- tetragonal double perovskite barium holmium tantalate: r²SCAN (remark: 4f levels left out) gap slope with pressure 22.2 meV/GPa, calculated gap slope with log volume -3.33 eV, calculated least direct gap slope with log volume -3.50 eV, hydrostatic bulk modulus 150 GPa
- K2(H6TeO6)(NO3)2·2H2O (P2_1/c, #14): r²SCAN gap slope with pressure 116 meV/GPa, calculated gap slope with log volume -2.53 eV, calculated least direct gap slope with log volume -2.67 eV, hydrostatic bulk modulus 21.8 GPa
- half-Heusler LiAlSi: r²SCAN gap slope with pressure -23.6 meV/GPa, calculated gap slope with log volume 1.59 eV, calculated least direct gap slope with log volume -0.01 eV, hydrostatic bulk modulus 67.3 GPa
- MnTaMoO6 (P4_2nm, #102): r2SCAN+U gap slope with pressure -35.9 meV/GPa, calculated gap slope with log volume 6.71 eV, calculated least direct gap slope with log volume 6.86 eV, log moment slope with log volume 0.15, hydrostatic bulk modulus 187 GPa
- C22H18CuN2O18Yb2 (P-1, #2): r2SCAN+rVV10 gap slope with pressure -34.2 meV/GPa, calculated gap slope with log volume 0.67 eV, calculated least direct gap slope with log volume 0.70 eV, hydrostatic bulk modulus 19.7 GPa
- iron(III) iodate (P6_3, #173): r²SCAN gap slope with pressure -39.9 meV/GPa, calculated gap slope with log volume 1.23 eV, calculated least direct gap slope with log volume 1.00 eV, log moment slope with log volume 0.01, hydrostatic bulk modulus 30.7 GPa [observed: bulk modulus 55 GPa (synchrotron powder X-ray diffraction)]
- CsC2N7O6 (P-1, #2): r²SCAN gap slope with pressure -150 meV/GPa, calculated gap slope with log volume 1.34 eV, calculated least direct gap slope with log volume 1.15 eV, hydrostatic bulk modulus 8.9 GPa
- barium hexafluorophosphate (P1, #1): r2SCAN+rVV10 gap slope with pressure 79.7 meV/GPa, calculated gap slope with log volume -1.61 eV, calculated least direct gap slope with log volume -1.91 eV, hydrostatic bulk modulus 20.2 GPa
- jadeite (NaAlSi2O6) (C2/c, #15): r²SCAN gap slope with pressure 64.1 meV/GPa, calculated gap slope with log volume -8.78 eV, calculated least direct gap slope with log volume -8.78 eV, hydrostatic bulk modulus 137 GPa [observed: bulk modulus 134 GPa (single crystal, high-pressure single-crystal X-ray diffraction)]
- Cs4FeO4 (P21/c): r2SCAN+U gap slope with pressure 39.1 meV/GPa, calculated gap slope with log volume -0.87 eV, calculated least direct gap slope with log volume -0.89 eV, log moment slope with log volume 0.06, hydrostatic bulk modulus 22.2 GPa
- Er2Cu(SO4)2(TeO3)2 (P-1, #2): r²SCAN (remark: 4f levels left out; 4f moments left out) gap slope with pressure 35.8 meV/GPa, calculated gap slope with log volume -2.17 eV, calculated least direct gap slope with log volume -2.07 eV, log moment slope with log volume -0.09, hydrostatic bulk modulus 60.7 GPa
- LiYMo2O8 (P-1): r²SCAN gap slope with pressure -46.5 meV/GPa, calculated gap slope with log volume 2.26 eV, calculated least direct gap slope with log volume 2.02 eV, hydrostatic bulk modulus 48.6 GPa
- SrLaMnSnO6 (P1): r2SCAN+U gap slope with pressure -25.4 meV/GPa, calculated gap slope with log volume 3.77 eV, calculated least direct gap slope with log volume 2.76 eV, log moment slope with log volume 0.22, hydrostatic bulk modulus 149 GPa
- RbLiMoO4 (Cc): r²SCAN gap slope with pressure 36.1 meV/GPa, calculated gap slope with log volume -0.83 eV, calculated least direct gap slope with log volume -0.61 eV, hydrostatic bulk modulus 23.0 GPa
- C20H30Cl2O2P2Pt (P-1, #2): r2SCAN+rVV10 gap slope with pressure -53.6 meV/GPa, calculated gap slope with log volume 0.54 eV, hydrostatic bulk modulus 10.0 GPa
- cesium aluminum molybdate (P-3m1, #164): r²SCAN gap slope with pressure 10.7 meV/GPa, calculated gap slope with log volume -0.26 eV, calculated least direct gap slope with log volume -0.26 eV, hydrostatic bulk modulus 24.5 GPa
- AgZrTeO6 (C2/c): r²SCAN gap slope with pressure 7.0 meV/GPa, calculated gap slope with log volume -0.42 eV, calculated least direct gap slope with log volume -0.84 eV, log moment slope with log volume 0.01, hydrostatic bulk modulus 60.0 GPa
- CoFeTa4O12 (Cmmm, #65): r2SCAN+U gap slope with pressure -14.9 meV/GPa, calculated gap slope with log volume 3.07 eV, log moment slope with log volume 0.07, hydrostatic bulk modulus 205 GPa
- KB21H18 (C2, #5): r²SCAN gap slope with pressure -68.3 meV/GPa, calculated gap slope with log volume 0.63 eV, calculated least direct gap slope with log volume 0.58 eV, hydrostatic bulk modulus 9.3 GPa
- C9H12O8Zn (P-1, #2): r2SCAN+rVV10 gap slope with pressure -153 meV/GPa, calculated gap slope with log volume 2.95 eV, calculated least direct gap slope with log volume 2.72 eV, hydrostatic bulk modulus 19.3 GPa
- C5H5BF4KNO (Pbcm, #57): r2SCAN+rVV10 gap slope with pressure -153 meV/GPa, calculated gap slope with log volume 2.83 eV, calculated least direct gap slope with log volume 3.40 eV, hydrostatic bulk modulus 18.5 GPa
- perovskite SrHfS3 (Pnma): r²SCAN gap slope with pressure -68.3 meV/GPa, calculated gap slope with log volume 3.92 eV, calculated least direct gap slope with log volume 3.92 eV, hydrostatic bulk modulus 57.5 GPa
- SrIrO4 (Cmc2_1, #36): r²SCAN gap slope with pressure -5.9 meV/GPa, calculated gap slope with log volume 0.59 eV, calculated least direct gap slope with log volume 1.27 eV, log moment slope with log volume 0.05, hydrostatic bulk modulus 101 GPa
- half-Heusler TaFeSb: r²SCAN gap slope with pressure 1.8 meV/GPa, calculated gap slope with log volume -0.35 eV, calculated least direct gap slope with log volume -2.18 eV, hydrostatic bulk modulus 190 GPa